Simulation summary

Task: estimate the PBEsol result for Ga3Sb3Te4Se2 (P-1, triclinic).
Answer: volume 27 Å³/atom

Q: What does PBEsol give for Ta3MoGeP3 (Amm2)?
A: The volume is 16 Å³/atom.

Task: estimate the LDA result for AlB2-type ZrB2 (P6/mmm).
Answer: volume 10 Å³/atom
As measured, it has a volume of 10.18 Å³/atom (diffraction).

Task: estimate the SevenNet-0 (machine-learned potential) result for Hf4VRu (P4/mmm) (remark: not the ground state).
Answer: volume 19 Å³/atom

Task: estimate the r²SCAN result for MgZnTe2 (P-4m2, tetragonal).
Answer: volume 31 Å³/atom

Task: estimate the LDA result for Al4NPAs2 (P-42m, tetragonal).
Answer: volume 18 Å³/atom

Q: What does r²SCAN give for CaAlNi4 (F-43m, cubic)?
A: The volume is 13 Å³/atom.

Task: estimate the PBEsol result for Al4NAs2Sb (I-4, tetragonal).
Answer: volume 20 Å³/atom